First-principles data

Compound, Space group, Functional, Result, lab value
CaGeSeO₆, P312, r2SCAN meta-GGA, position of the strongest Raman peak 730 cm-1; percent area of the most intense Raman band 63; Raman scattering efficiency of the most intense mode 270 ×10⁻⁹ per cm per sr; Raman scattering efficiency integrated over the whole spectrum 420 ×10⁻⁹ per cm per sr; Tr(ε∞)/3 3.40, -
magnesium silicon phosphide, Pna2₁, r2SCAN meta-GGA, position of the strongest Raman peak 201 cm-1; percent area of the most intense Raman band 16; Raman scattering efficiency of the most intense mode 160 ×10⁻⁹ per cm per sr; Raman scattering efficiency integrated over the whole spectrum 960 ×10⁻⁹ per cm per sr; Tr(ε∞)/3 7.68, "MgSiP2 (I-42d): electronic permittivity 7.423 (single crystal, in the basal plane, ellipsometry)"
BaCaMgSbP, Cmc2₁, r2SCAN+rVV10 and r2SCAN, position of the strongest Raman peak 292 cm-1; percent area of the most intense Raman band 23; Raman scattering efficiency of the most intense mode 930 ×10⁻⁹ per cm per sr; Raman scattering efficiency integrated over the whole spectrum 4100 ×10⁻⁹ per cm per sr; Tr(ε∞)/3 8.25, -
Bi2ZnPdO6, R3, r2SCAN meta-GGA, position of the strongest Raman peak 612 cm-1; percent area of the most intense Raman band 39; Raman scattering efficiency of the most intense mode 9800 ×10⁻⁹ per cm per sr; Raman scattering efficiency integrated over the whole spectrum 25000 ×10⁻⁹ per cm per sr; Tr(ε∞)/3 8.45, -
Ba₅(BO₃)₃(CN), C222₁, r2SCAN meta-GGA, position of the strongest Raman peak 2120 cm-1; percent area of the most intense Raman band 15; Raman scattering efficiency of the most intense mode 36 ×10⁻⁹ per cm per sr; Raman scattering efficiency integrated over the whole spectrum 240 ×10⁻⁹ per cm per sr; Tr(ε∞)/3 3.08, -
calcium zinc aluminum oxide (Ca₃ZnAl₄O₁₀), Pca2₁, r2SCAN meta-GGA, position of the strongest Raman peak 593 cm-1; percent area of the most intense Raman band 12; Raman scattering efficiency of the most intense mode 9.7 ×10⁻⁹ per cm per sr; Raman scattering efficiency integrated over the whole spectrum 77 ×10⁻⁹ per cm per sr; Tr(ε∞)/3 2.95, -
NaBaBi, P-62m, r2SCAN+rVV10 and r2SCAN, position of the strongest Raman peak 63 cm-1; percent area of the most intense Raman band 45; Raman scattering efficiency of the most intense mode 4100 ×10⁻⁹ per cm per sr; Raman scattering efficiency integrated over the whole spectrum 9100 ×10⁻⁹ per cm per sr; Tr(ε∞)/3 9.52, -
gallium tin iridium sulfide (GaSnIrS₂), Cm, r2SCAN meta-GGA, position of the strongest Raman peak 197 cm-1; percent area of the most intense Raman band 27; Raman scattering efficiency of the most intense mode 4200 ×10⁻⁹ per cm per sr; Raman scattering efficiency integrated over the whole spectrum 16000 ×10⁻⁹ per cm per sr; Tr(ε∞)/3 11.47, -
chalcopyrite magnesium silicon nitride, -, r2SCAN meta-GGA, position of the strongest Raman peak 631 cm-1; percent area of the most intense Raman band 31; Raman scattering efficiency of the most intense mode 13 ×10⁻⁹ per cm per sr; Raman scattering efficiency integrated over the whole spectrum 42 ×10⁻⁹ per cm per sr; Tr(ε∞)/3 4.16, -
RbLi₇Si₂O₈, C2/m, r2SCAN meta-GGA, position of the strongest Raman peak 832 cm-1; percent area of the most intense Raman band 27; Raman scattering efficiency of the most intense mode 20 ×10⁻⁹ per cm per sr; Raman scattering efficiency integrated over the whole spectrum 72 ×10⁻⁹ per cm per sr; Tr(ε∞)/3 2.58, -
langasite, P3, r2SCAN meta-GGA, position of the strongest Raman peak 60 cm-1; percent area of the most intense Raman band 17; Raman scattering efficiency of the most intense mode 55 ×10⁻⁹ per cm per sr; Raman scattering efficiency integrated over the whole spectrum 330 ×10⁻⁹ per cm per sr; Tr(ε∞)/3 3.71, -
barium strontium titanium oxide (BaSrTiO₄), I4mm, r2SCAN meta-GGA, position of the strongest Raman peak 551 cm-1; percent area of the most intense Raman band 42; Raman scattering efficiency of the most intense mode 150 ×10⁻⁹ per cm per sr; Raman scattering efficiency integrated over the whole spectrum 360 ×10⁻⁹ per cm per sr; Tr(ε∞)/3 4.66, -
Sr₁₀O(PO₄)₆, P3, r2SCAN meta-GGA, position of the strongest Raman peak 946 cm-1; percent area of the most intense Raman band 17; Raman scattering efficiency of the most intense mode 28 ×10⁻⁹ per cm per sr; Raman scattering efficiency integrated over the whole spectrum 170 ×10⁻⁹ per cm per sr; Tr(ε∞)/3 2.78, -
C₂H₆N₄O₄PRb, Fdd2, r2SCAN+rVV10 and r2SCAN, position of the strongest Raman peak 3359 cm-1; percent area of the most intense Raman band 17; Raman scattering efficiency of the most intense mode 69 ×10⁻⁹ per cm per sr; Raman scattering efficiency integrated over the whole spectrum 410 ×10⁻⁹ per cm per sr; Tr(ε∞)/3 2.55, -
BaHfF6, Cmme, r2SCAN meta-GGA, position of the strongest Raman peak 565 cm-1; percent area of the most intense Raman band 36; Raman scattering efficiency of the most intense mode 19 ×10⁻⁹ per cm per sr; Raman scattering efficiency integrated over the whole spectrum 53 ×10⁻⁹ per cm per sr; Tr(ε∞)/3 2.41, -
CdZnTe2, Cm, r2SCAN+rVV10 and r2SCAN, position of the strongest Raman peak 126 cm-1; percent area of the most intense Raman band 52; Raman scattering efficiency of the most intense mode 190 ×10⁻⁹ per cm per sr; Raman scattering efficiency integrated over the whole spectrum 360 ×10⁻⁹ per cm per sr; Tr(ε∞)/3 7.52, -
Zn2TeSe, I-42d, r2SCAN+rVV10 and r2SCAN, position of the strongest Raman peak 172 cm-1; percent area of the most intense Raman band 51; Raman scattering efficiency of the most intense mode 200 ×10⁻⁹ per cm per sr; Raman scattering efficiency integrated over the whole spectrum 400 ×10⁻⁹ per cm per sr; Tr(ε∞)/3 7.19, -
calcium bismuth titanium oxide (CaBi₂TiO₆), R3, r2SCAN meta-GGA, position of the strongest Raman peak 80 cm-1; percent area of the most intense Raman band 23; Raman scattering efficiency of the most intense mode 830 ×10⁻⁹ per cm per sr; Raman scattering efficiency integrated over the whole spectrum 3600 ×10⁻⁹ per cm per sr; Tr(ε∞)/3 5.59, -
magnesium zinc selenide (MgZnSe₂), P4̄m2, r2SCAN+rVV10 and r2SCAN, position of the strongest Raman peak 74 cm-1; percent area of the most intense Raman band 73; Raman scattering efficiency of the most intense mode 58 ×10⁻⁹ per cm per sr; Raman scattering efficiency integrated over the whole spectrum 78 ×10⁻⁹ per cm per sr; Tr(ε∞)/3 5.22, -
TbAl3(BO3)4, R32, r2SCAN meta-GGA, position of the strongest Raman peak 1023 cm-1; percent area of the most intense Raman band 28; Raman scattering efficiency of the most intense mode 11 ×10⁻⁹ per cm per sr; Raman scattering efficiency integrated over the whole spectrum 41 ×10⁻⁹ per cm per sr; Tr(ε∞)/3 3.09, -
magnesium beryllium selenide (MgBeSe₂), Cm, r2SCAN meta-GGA, position of the strongest Raman peak 180 cm-1; percent area of the most intense Raman band 34; Raman scattering efficiency of the most intense mode 86 ×10⁻⁹ per cm per sr; Raman scattering efficiency integrated over the whole spectrum 250 ×10⁻⁹ per cm per sr; Tr(ε∞)/3 4.94, -
cadmium cyanamide, R3̄m, r2SCAN meta-GGA, position of the strongest Raman peak 214 cm-1; percent area of the most intense Raman band 68; Raman scattering efficiency of the most intense mode 770 ×10⁻⁹ per cm per sr; Raman scattering efficiency integrated over the whole spectrum 1100 ×10⁻⁹ per cm per sr; Tr(ε∞)/3 4.14, -
YIn(PO₄)₂, I4̄m2, r2SCAN meta-GGA, position of the strongest Raman peak 1007 cm-1; percent area of the most intense Raman band 28; Raman scattering efficiency of the most intense mode 42 ×10⁻⁹ per cm per sr; Raman scattering efficiency integrated over the whole spectrum 150 ×10⁻⁹ per cm per sr; Tr(ε∞)/3 3.21, -
cubic Laves phase lanthanum dialuminide, -, r2SCAN meta-GGA, position of the strongest Raman peak 108 cm-1, -